SevenNet-0 (machine-learned potential) run on NbSi7C8 in Cm finished: softest optical mode frequency at q = 0 (negative if unstable) = 112.1 cm⁻¹
PBE run on SnWO5 in Pm, under biaxial strain of +0.75% in the (010) plane (remark: doubtful) finished: CBM effective mass = 0.68 m₀
MACE-MPA-0 (machine-learned potential) run on GeHf3O8 in P2/m finished: E_form = -3.17 eV/atom
GFN1-xTB (tight binding) run on CSi7 in I-42m finished: modulus of rigidity (Hill average) = 56.44 GPa, E_Hill = 144.2 GPa, elastic stiffness coefficient c11 = 161.2 GPa, elastic stiffness coefficient c12 = 81.64 GPa, elastic stiffness coefficient c13 = 82.55 GPa
PBE run on MnNiZn2Te4 in Pmm2, +1% biaxial strain in the (001) plane (remark: doubtful) finished: cell volume per atom = 28.5 Å^3/atom
LDA run on RbGaO2 in Fd-3m, under biaxial strain of +2% in the (001) plane (remark: doubtful) finished: hole eff. mass (directional harmonic avg.) = 1.967 m₀
HSE06 run on wurtzite CuBr finished: theoretical lowest direct bandgap = 2.196 eV [expt.: CuBr (F-43m): band gap = 3.08 eV]
PBEsol run on TiOTe in P3m1 finished: D_calc = 5.726 g/cm³, nearest-neighbor distance averaged over all atoms = 2.258 angstrom, lattice parameter along the a axis = 3.293 angstrom, c = 5.912 angstrom, average distance from the Ti site to its 6 nearest neighbors = 2.387 angstrom
PBEsol run on GaAlInB5N8 in Pm finished: cell volume per atom = 8.2 Å^3/atom
r²SCAN run on TaNb2P3 in P2/m finished: average distance from the P site to its 6 nearest neighbors = 2.543 angstrom
PBE run on ScInN2 in R-3m, +2% biaxial strain in the (0001) plane, other dimensions held (remark: without LO-TO splitting) finished: highest phonon wavenumber at q = 0 (without LO–TO splitting) = 533 cm⁻¹
PBE run on Cu3AsP2Cl2 in Fmm2, under an applied pressure of 3 GPa finished: lattice parameter along the a axis = 6.449 angstrom, unit-cell parameter b = 7.965 angstrom, c = 12.16 angstrom, D_calc = 4.236 g/cm³, nearest-neighbor distance averaged over all atoms = 2.274 angstrom
RPBE run on BaGe2P2 in I4/mmm finished: density of electronic states g(E) within roughly 0.2 eV on either side of the Fermi level = 0.374 states/eV per atom
r²SCAN run on FeCo3Pt2 in P3m1 finished: magnetization M = 1.48 Bohr magnetons per atom
rev-vdW-DF2 run on AlBP2 in Pmm2 finished: cell volume per atom = 19.1 Å^3/atom
r²SCAN run on Zr2CN in P4/mmm, under biaxial strain of +2.4% in the (001) plane, other dimensions fixed finished: density of electronic states g(E) within roughly 0.2 eV on either side of the Fermi level = 0.248 states/eV per atom, avg. Fermi velocity v_F = 8.246 10⁵ m/s
PBE run on GaAlN2O8 in C2, under biaxial strain of -0.8% in the (001) plane finished: lattice parameter along the a axis = 6.184 angstrom, unit-cell parameter b = 6.404 angstrom, c = 6.660 angstrom, D_calc = 3.182 g/cm³, nearest-neighbor distance averaged over all atoms = 1.457 angstrom, shortest center-to-vertex distance in the Ga coordination polyhedron = 1.871 angstrom
PET-OMat-S+D3(BJ) (machine-learned potential) run on MgZnSe2 in P63mc, +3.6% biaxial strain in the (0001) plane, other dimensions held (remark: without LO-TO splitting) finished: highest phonon wavenumber at q = 0 (without LO–TO splitting) = 305 cm⁻¹
PBE+U run on EuB2Se4 in R-3 finished: maximum site-projected spin moment = 6.750 Bohr magnetons
CHGNet 0.3.0 (machine-learned potential) run on c-BN, uniaxial strain ε = +1.5% along [111] finished: cell volume per atom = 6.0 Å^3/atom [expt.: unstrained BN (F-43m): volume = 5.91 Å³/atom (diffraction)]
r²SCAN run on TiTaSiGe in Pmmn, +1.2% biaxial strain in the (100) plane finished: lattice parameter along the a axis = 3.565 angstrom, unit-cell parameter b = 4.689 angstrom, c = 7.612 angstrom, D_calc = 8.601 g/cm³, nearest-neighbor distance averaged over all atoms = 2.572 angstrom, shortest center-to-vertex distance in the Si coordination polyhedron = 2.538 angstrom
revTPSS run on AsSbSeTe2, sheet finished: theoretical E_g = 0.69 eV
PBE run on CoNi3Si4 in Pm, uniaxial strain ε = +2% along [010] finished: density of electronic states g(E) within roughly 0.2 eV on either side of the Fermi level = 0.293 states/eV per atom, axial stress under uniaxial loading (tensile positive) = 0.668 GPa
rigid-ion Morse (force field) run on ZnSiO3 ilmenite, uniaxial strain ε = +0.75% along [1-100] finished: cell volume per atom = 9.1 Å^3/atom [expt.: unstrained ZnSiO3 (C2/c): volume = 11.05 Å³/atom (diffraction)]
r²SCAN run on TiAl in P4/nmm finished: cell volume per atom = 16.3 Å^3/atom
HSE06 run on PbCdS2 in R-3m, fixed PbCdSe2 cell finished: theoretical lowest direct bandgap = 1.654 eV
r²SCAN run on WSnS4 in Imma, +1% strain along the [010] axis, no transverse cell relaxation finished: density of electronic states g(E) within roughly 0.4 eV on either side of the Fermi level = 0.357 states/eV per atom, strain energy E_s = 0.358 meV per atom, axial stress under uniaxial loading (tensile positive) = 0.484 GPa
PBEsol run on In4Al2P3Sb3 in Cm finished: E_form = -0.15 eV/atom
MACE-MPA-0 (machine-learned potential) run on Mn6IrAu in P-6m2 finished: modulus of rigidity (Hill average) = 68.21 GPa, E_Hill = 133.1 GPa, elastic stiffness coefficient c11 = 172.5 GPa, elastic stiffness coefficient c12 = 14.90 GPa, elastic stiffness coefficient c13 = -30.01 GPa, elastic stiffness coefficient c33 = 137.2 GPa
PBEsol run on AuScZn2 in Fm-3m finished: cell volume per atom = 15.5 Å^3/atom
r²SCAN run on diopside (CaMgSi2O6) in C2/c finished: CBM effective mass = 0.45 m₀
PBE run on PbSnPAs in R3m finished: density of electronic states g(E) within roughly 0.2 eV on either side of the Fermi level = 0.450 states/eV per atom, avg. Fermi velocity v_F = 6.880 10⁵ m/s